First-principles data

PBEsol predicts that the point defect Ti_Sc (site 1 of 2) in GaInN₃Sc (Cm) (on 1 of 6 sublattice sites) has a calculated widest gap near the Fermi level of 1.367 eV and a calculated gap between filled and empty levels of 0.000 eV.

LDA predicts that Sc substituting for Ga in zinc-blende GaP (F-43m) (1 in 16) has a calculated widest gap near the Fermi level of 1.427 eV and a calculated gap between filled and empty levels of 1.427 eV. When GaP (F-43m) is measured, the band gap is 2.3 eV (p-type).

HSE06 predicts that N substituting for O in SrZnO2 (R-3m) (1 in 14) (remark: doubtful) has a calculated widest gap near the Fermi level of 1.856 eV. Measurements on SrZnO2 (Pnma) find a band gap of 3.95 eV (nanostructure, optical absorption edge).

LC-ωPBE gives AuBiO₆Sr₂ (C2/m) a calculated widest gap near the Fermi level of 8.465 eV and a calculated gap between filled and empty levels of 8.465 eV.

DD-r2SCANH gives the point defect Sn_Sb in Cd₂CsRbSb₂ (P-3m1) (on 1 of 8 sublattice sites) (remark: doubtful: the run may have ended in a false, metastable or unconverged electronic or spin state) a calculated widest gap near the Fermi level of 0.445 eV, a calculated gap between filled and empty levels of 0.000 eV, a net spin moment of the cell of 0.002 μB and a largest spin moment on one atom of 0.001 μB.

ωB97X predicts that the neutral point defect Hᵢ in BaIrO₆Sb (P312) (periodic cell with 27 atoms) (remark: doubtful) has a calculated widest gap near the Fermi level of 6.253 eV.

AM05 predicts that Pb substituting for B in Mg3BN3 (P4/mmm) (1 in 8) has a calculated widest gap near the Fermi level of 0.944 eV and a calculated gap between filled and empty levels of 0.000 eV.

HSE06 gives SrTeO4 (I41/a) a calculated widest gap near the Fermi level of 4.429 eV and a calculated gap between filled and empty levels of 4.429 eV.

PBEsol predicts that the neutral point defect Mg_Zn in Mg₅O₆Zn (R32) (periodic cell with 48 atoms) has a calculated widest gap near the Fermi level of 2.807 eV and a calculated gap between filled and empty levels of 2.807 eV.

HSE06 predicts that Gd₂Sn₂O₇ (gadolinium stannate) (Fd-3m) has a calculated widest gap near the Fermi level of 4.534 eV, a calculated gap between filled and empty levels of 4.534 eV and a largest spin moment on one atom of 6.930 μB. Measurements on it find a band gap of 4.9 eV (experimental value quoted from Pei et al.) and an ordered moment of 6 μB (pyrochlore, for Gd, 0.1 K, powder neutron diffraction).

HSE06 predicts that a Rb-on-K substitution in CsKZnSn (Amm2) (1 in every 8 substituted) has a calculated widest gap near the Fermi level of 0.716 eV and a calculated gap between filled and empty levels of 0.716 eV.

DD-RSH-CAM predicts that Al₂O₄Sn (Ama2) has a calculated widest gap near the Fermi level of 5.872 eV and a calculated gap between filled and empty levels of 5.872 eV.

PBEsol gives Bi substituting for Ge in MgLa2GeO6 (R-3) (1 in 7) a calculated widest gap near the Fermi level of 2.053 eV and a calculated gap between filled and empty levels of 0.290 eV.

r2SCAN+rVV10 predicts that Sb₂Se₂Te (R-3m) has a calculated widest gap near the Fermi level of 0.477 eV and a calculated gap between filled and empty levels of 0.477 eV.

HSE06 predicts that I substituting for S in Cd5STe4 (I-4m2) (1 in 5) has a calculated widest gap near the Fermi level of 1.349 eV and a calculated gap between filled and empty levels of 0.000 eV.

PBEsol predicts that a neutral Cu interstitial in Cd2STe (Pmn21) (32-atom cell) has a calculated widest gap near the Fermi level of 0.250 eV and a calculated gap between filled and empty levels of 0.000 eV.

HSE06 predicts that Fe substituting for Cd in CdP2 (Pna21) (12.5% Fe) has a calculated widest gap near the Fermi level of 1.822 eV, a calculated gap between filled and empty levels of 1.822 eV, a net spin moment of the cell of 4 μB and a largest spin moment on one atom of 3.545 μB. When undoped CdP2 (P43212) is measured, the band gap is 2.06 eV (single crystal, 300 K).

LMBJ predicts that the point defect As_P in filled skutterudite P₁₂Ru₄Th (on 1 of 24 sublattice sites) has a calculated widest gap near the Fermi level of 0.264 eV and a calculated gap between filled and empty levels of 0.264 eV.

optB86b-vdW gives the point defect Br_I in Cl₃I₃Ti₂ (P-62m) (on 1 of 9 sublattice sites) a calculated widest gap near the Fermi level of 0.251 eV and a calculated gap between filled and empty levels of 0.251 eV.

HSE06+D3(BJ) gives S₃Se₄Sn₄Te (Pm) a calculated widest gap near the Fermi level of 0.268 eV and a calculated gap between filled and empty levels of 0.268 eV.

LDA predicts that stannite CdCu₂SiTe₄ (I-42m) has a calculated widest gap near the Fermi level of 0.263 eV and a calculated gap between filled and empty levels of 0.263 eV.

DD-r2SCANH gives wurtzite ZnS (P63mc) a calculated widest gap near the Fermi level of 3.938 eV and a calculated gap between filled and empty levels of 3.938 eV. Experiment gives ZnS (P63mc) a band gap of 3.91 eV (2H, 2 K, gap at Gamma).

HSE06 gives the point defect Sr_K in KLaS₄Si (P2₁) (on 1 of 4 sublattice sites) a calculated widest gap near the Fermi level of 3.216 eV and a calculated gap between filled and empty levels of 0.000 eV.

HSE06 predicts that Ba₂O₇Si₂Zn (C2/c) has a calculated widest gap near the Fermi level of 5.889 eV and a calculated gap between filled and empty levels of 5.889 eV.